First-principles data

Formula  Symmetry  Case  Method  net spin moment [Bohr magnetons per atom]  measured
nickel  -  (0001)-oriented slab, roughly 10 Å in thickness, outermost Ni sites occupied by Co  vdW-DF2  1.07  -
(11-20) hexagonal iron(II) telluride surface  -  film thickness 6.0 Å  DFT-PBEsol  0.99  -
fcc cobalt  -  -  vdW-DF-cx  1.58  net moment = 1.75 μB/atom (extrapolated to 0 K, by extrapolation from cubic alloys)
(101) SrCo2As2 surface  I4/mmm, tetragonal  film thickness 11.3 Å  DFT-PBE  0.00  -